DFT results

GW (G0W0 from PBEsol) gives Sn2AsF (Pmn21, no. 31) a theoretical electronic band gap of 0.56 eV.
DFT (PBEsol) predicts that PtPd2CoSi4 (platinum palladium cobalt silicide) (Pm, no. 6) has an E_form of -0.67 eV per atom.
PET-MAD-S 1.6 (machine-learned potential) gives the Rh-Pt compound RhPt (R-3m, no. 166) (biaxially strained by -0.8% in the (0001) plane) a softest optical mode frequency at q = 0 (negative if unstable) of 126.7 cm⁻¹.
DFT (PBE) predicts that Si3C5 (P-43m) (remark: without LO-TO splitting) has a maximum zone-center phonon frequency (no LO-TO splitting) of 882 cm⁻¹.
DFT (PBEsol) predicts that Cu2InGaO4 (P-3m1) (at 12 GPa) has a volume change of -7.334 %.
PET-OMat-S (machine-learned potential) gives NbSiC2 (P3m1, no. 156) a V/N of 12.4 Å^3/atom.
PBE0+D4 gives α-quartz silicon dioxide (P3221, no. 154) (P = 6 GPa) a theoretical lowest direct bandgap of 9.025 eV. As measured, SiO2 (P42/mnm) at ambient pressure has an optical gap of 8.75 eV (single crystal, 290 K, optical absorption threshold).
DFT (PBE) predicts that Lu2Co12As7 (lutetium cobalt arsenide) (P-6, no. 174) has a net magnetic moment μ of 0.26 Bohr magnetons per atom.
DFT (PBEsol) predicts that the Ru-Ti compound RuTi2 (Fm-3m, no. 225) has an E_form of -0.07 eV per atom.
DFT-LDA predicts that GaAlAsSb (P3m1, no. 156) has an elastic constant C33 of 135.4 GPa and an elastic constant C44 of 27.93 GPa.
r2SCAN meta-GGA gives Y2HfNbO7 (Cm) a V/N of 13.5 Å^3/atom.
HSE06@PBE gives a nanosheet of WMoO6 (tungsten molybdenum oxide) (ε_biax = +2.4% in plane) (remark: doubtful) an ionisation energy of 9.49 eV.